First-principles data

crystal & space group & case & method & remark & result & lab value \\
\hline
(10$\bar{1}$1)-oriented PtPd$_{2}$Te$_{6}$ surface & R$\bar{3}$ & t$_{film}$ = 11.3 Å & optPBE-vdW & - & density of electronic states g(E) within roughly 0.2 eV on either side of the Fermi level 0.439 states/eV per atom & - \\
Ag$_{2}$In$_{5}$Sn & Cm & - & optB88-vdW & - & density of electronic states g(E) within roughly 0.2 eV on either side of the Fermi level 0.391 states/eV per atom & - \\
BaZn$_{2}$Bi$_{2}$ & P$\bar{3}$m1 & - & r2SCAN+SOC & - & density of electronic states g(E) within roughly 0.2 eV on either side of the Fermi level 0.079 states/eV per atom & - \\
(100)-oriented TaW$_{6}$ surface & I4/mmm & t$_{film}$ = 6.3 Å & HSE06 hybrid DFT & - & density of electronic states g(E) within roughly 0.2 eV on either side of the Fermi level 0.579 states/eV per atom & - \\
IrPdGe2 & Pmn21 & (100) surface, 10.9 Å film & DFT-LDA & - & density of electronic states g(E) within roughly 0.2 eV on either side of the Fermi level 0.358 states/eV per atom & - \\
(110)-oriented Sc$_{5}$IrPt$_{4}$ surface & P4/mmm & t$_{film}$ = 9.3 Å & r2SCAN meta-GGA & - & density of electronic states g(E) within roughly 0.2 eV on either side of the Fermi level 0.432 states/eV per atom & - \\
(001)-oriented Ni$_{5}$Cu$_{4}$ surface & I4/mmm & t$_{film}$ = 3.5 Å & DFT (PBEsol) & - & density of electronic states g(E) within roughly 0.2 eV on either side of the Fermi level 1.490 states/eV per atom; degree of spin polarisation around E$_{F}$ -69.43 %; maximum site-projected spin moment 0.650 Bohr magnetons & - \\
(010)-oriented Pt$_{5}$Al surface & Cmmm & t$_{film}$ = 17.5 Å & DFT (PBEsol) & - & density of electronic states g(E) within roughly 0.2 eV on either side of the Fermi level 0.765 states/eV per atom & - \\
PdBr$_{3}$ & C2/m & ultrathin sheet, 1L & TASK & doubtful: the average over energy may be far from the value at the Fermi level itself, and can even change the other way & density of electronic states g(E) within roughly 0.2 eV on either side of the Fermi level 1.486 states/eV per atom & - \\
Mn$_{3}$Ga & P6$_{3}$/mmc & - & HSE06 hybrid DFT & not the ground state & density of electronic states g(E) within roughly 0.2 eV on either side of the Fermi level 0.379 states/eV per atom; degree of spin polarisation around E$_{F}$ -45.00 %; maximum site-projected spin moment 3.399 Bohr magnetons & Mn3Ga (I4/mmm): ordered moment 3 μB (powder, for Mn, neutron diffraction) \\
IrSi & P21/c & (010) surface, 20.5 Å film & optB88-vdW & - & density of electronic states g(E) within roughly 0.2 eV on either side of the Fermi level 0.199 states/eV per atom & - \\
Ge$_{3}$Si$_{6}$C & R3m & - & DFT-LDA & - & density of electronic states g(E) within roughly 0.2 eV on either side of the Fermi level 0.082 states/eV per atom & - \\
(110)-oriented CoPt$_{3}$ surface & Pmmm & t$_{film}$ = 4.4 Å & HSE06 hybrid DFT & doubtful & density of electronic states g(E) within roughly 0.2 eV on either side of the Fermi level 0.493 states/eV per atom; degree of spin polarisation around E$_{F}$ 1.74 % & - \\
Ti$_{2}$In$_{5}$ & - & (100)-oriented film, around 10 angstroms thick, outermost indium swapped out for gallium & HSE06 hybrid DFT & - & density of electronic states g(E) within roughly 0.2 eV on either side of the Fermi level 0.374 states/eV per atom; degree of spin polarisation around E$_{F}$ -6.74 %; maximum site-projected spin moment 1.317 Bohr magnetons & - \\
(110)-oriented Rh$_{8}$Cu surface & I4/mmm & t$_{film}$ = 11.3 Å & BLYP & - & density of electronic states g(E) within roughly 0.2 eV on either side of the Fermi level 1.699 states/eV per atom & - \\
MgAu7Al2 & I4/mmm & - & HSE06 hybrid DFT & - & density of electronic states g(E) within roughly 0.2 eV on either side of the Fermi level 0.252 states/eV per atom & - \\